DFT results

Crystal & Space group & System & Functional & Remark & Result & measured \\
\hline
AlNb2Sc & P4/mmm & - & LDA (VWN) & - & theoretical band gap 0.0 eV & - \\
Zn2AuMg & I4/mmm & with the lattice vectors of MgPdZn2 & rSCAN & - & D(E) averaged from about 0.2 eV below to about 0.2 eV above EF 0.296 states/eV per atom; average electron speed at the Fermi level 9.868 10⁵ m/s & - \\
Ru3Sc2Hf & P4/mmm & - & MS2 & doubtful: it includes the strain energy of another functional's geometry & formation enthalpy -0.7 eV atom⁻¹ & - \\
CaSn2Se3 & P-3m1 & - & PET-OMAD-S (machine-learned potential) & - & formation enthalpy -0.9 eV atom⁻¹ & - \\
PdPtLa2P2 & P-6m2 & biaxially strained by -1% in the (0001) plane & PBEsol & - & volume per atom 20 Å3/atom & - \\
Si2CGe & P3m1 & +1.6% biaxial strain in the (0001) plane & r²SCAN & - & volume per atom 16 Å3/atom & - \\
ZnAsInS4 & Imma & - & PET-MAD-S 1.6+D3(BJ) (machine-learned potential) & - & GH 29.41 GPa; Young's modulus (Voigt–Reuss–Hill average) 78.19 GPa; νH 0.330; polycrystalline longitudinal elastic wave velocity vl 5.129 km s⁻¹; S-wave velocity of the polycrystalline material 2.586 km s⁻¹; elastic Debye temperature θD 314.5 K & - \\
A15 AuTi3 & - & - & EAM (force field) & - & volume per atom 18 Å3/atom & volume = 16.54 Å³/atom (diffraction) \\
AuPtLaAl & R3m & - & PET-MAD-S 1.6 (machine-learned potential) & - & formation enthalpy -1.0 eV atom⁻¹ & - \\
Li3Lu2ScPt3Sn3 & Imm2 & - & PBEsol & without LO-TO splitting & top zone-centre optical mode 370 cm⁻¹ & - \\
Ba3Lu4O9 & R3 & +1.5% uniaxial strain along [1-100], other dimensions held & PBEsol & without LO-TO splitting & top zone-centre optical mode 657 cm⁻¹ & - \\
Ga2AsSb & Cm & under uniaxial strain of +3% in the [100] direction & r2SCAN+D4 & - & volume per atom 26 Å3/atom & - \\
Zn3HgCd3Te7 & R3m & - & PBEsol & - & formation enthalpy -0.3 eV atom⁻¹ & - \\
Pt2SrBaGe6 & Amm2 & under uniaxial strain of -1.5% in the [001] direction & r²SCAN & - & D(E) averaged from about 0.2 eV below to about 0.2 eV above EF 0.318 states/eV per atom & - \\
AlWTi2 & P4/mmm & - & MS-PBEl & - & formation enthalpy -0.3 eV atom⁻¹ & - \\
BiAgSF2 & Cmcm & - & PBEsol & - & direction-averaged optical dielectric constant 5.467; directionally averaged long-wavelength refractive index 2.338 & - \\